We ran rVV10 on monoclinic C6H15N3O7 (P21) and found that its a-axis lattice constant is 7.586 Å, its b-axis lattice constant is 5.467 Å, its c is 12.78 Å, its crystal density is 1.517 g/cc, its average nearest-neighbor distance ⟨dNN⟩ is 1.130 Å and its conventional-cell β is 94.90 °. When C6H15N3O7 (P21) is measured, a = 7.851, b = 5.441, c = 12.806 Å (X-ray diffraction, on the paper's own axes). When tetragonal Pd2Pt5Hg (I4/mmm) is calculated with LDA+SOC, the volume per atom is 15.0 A^3/atom. When chrysene (C18H12) (at 0.5 GPa) is calculated with PET-OMAD-S+D3(BJ) (machine-learned potential), the volume per atom is 8.6 A^3/atom. Experimentally, C18H12 (C2/c) at ambient pressure has a volume of 9.49 Å³/atom (125 K, diffraction). We ran r²SCAN+D3(BJ) on Sn3Se3S2Te (Cm) and found that its mean Sn-site bond distance (CN = 6) is 2.707 Å.